2H-WTe2 (P63/mmc) by GW (G0W0@PBE) → theoretical minimum direct band gap 1.378 eV
Ga3AlO6 (Cm) by PBEsol → theoretical minimum direct band gap 2.687 eV [measured: Al0.5Ga1.5O3 (alloy, monoclinic beta, C2/m): band gap = 5.15 eV (film, XPS energy loss onset)]
cesium silver bismuth chloride double perovskite, -3.6% (111) biaxial strain by GLLB-SC → theoretical minimum direct band gap 4.135 eV
cubic barium titanate, sheared by +5.4% between the [110] and [001] axes by PW91 → theoretical minimum direct band gap 1.666 eV [measured: unstrained BaTiO3 (Pm-3m): band gap = 3.41 eV (thermal gap from high-temperature equilibrium conductivity (above 600 C), conductivity minimum vs PO2)]
Mo2SeTe3 (P3m1), ε_[0001] = -0.8%, uniaxial by GW (G0W0@PBEsol) → theoretical minimum direct band gap 1.112 eV
Zr3Si3N8 (R3) by PBEsol → theoretical minimum direct band gap 2.417 eV
cubic perovskite cesium germanium iodide by AM05 → theoretical minimum direct band gap 0.400 eV [measured: CsGeI3 (R3m): band gap = 1.6 eV]
Ge2As2Te5 (P-3m1), ε_[11-20] = +2%, uniaxial by rev-vdW-DF2 → theoretical minimum direct band gap 0.310 eV
YScTaNbO8 (P2), ε_[001] = -3.6%, uniaxial by HSE06 → theoretical minimum direct band gap 5.479 eV
GeHf2N4 (I-42d) by PBE → theoretical minimum direct band gap 1.712 eV
Sn2GeSiO8 (Cmm2), +1% (001) biaxial strain by AM05 → theoretical minimum direct band gap 0.800 eV
Zn3GeO4 (Cm), same cell size and shape as Sn3GeO4 by r2SCAN (remark: doubtful: the gap is so narrow that the bands may be crossed or inverted) → theoretical minimum direct band gap 1.851 eV
Na2LiF3 (P-3m1) by HSE06@PBE → theoretical minimum direct band gap 8.766 eV
α-lithium iodate, -2% (0001) biaxial strain by HSE06@PBE → theoretical minimum direct band gap 5.002 eV
SnSSe (C2/m), ε_[010] = -2.25%, uniaxial by LDA → theoretical minimum direct band gap 0.879 eV
m-hafnium oxide by PBE → theoretical minimum direct band gap 4.186 eV [measured: smallest direct gap = 5.61 eV (monoclinic, powder, 300 K, diffuse reflectance)]
corundum-type gallium oxide, -1.5% (11-20) biaxial strain by AM05 → theoretical minimum direct band gap 2.587 eV [measured: unstrained Ga2O3 (α (corundum), R-3c): smallest direct gap = 5.3 eV]
Ba3HfTi2O9 (Pmm2), -1.2% (100) biaxial strain by r2SCAN → theoretical minimum direct band gap 2.966 eV
HfTiZr2O8 (P-42m) by PBE → theoretical minimum direct band gap 3.367 eV
InAlPAs (R3m), +1% (0001) biaxial strain by PBEsol+D3(BJ) → theoretical minimum direct band gap 0.874 eV
GaAl2N3 (C222), at 7.5 GPa by PBEsol → theoretical minimum direct band gap 3.346 eV [measured: GaAl2N3 (alloy, P63mc): band gap = 4.87 eV (film, optical transmittance and reflectance)]
anhydrite (calcium sulfate), ε_[100] = -1.6%, uniaxial by LDA → theoretical minimum direct band gap 6.679 eV
WMoO6 (P4mm) by HSE06@PBE → theoretical minimum direct band gap 1.839 eV
molybdenum disulfide, isolated sheet, -1.6% equibiaxial in-plane strain by r2SCAN → theoretical minimum direct band gap 1.951 eV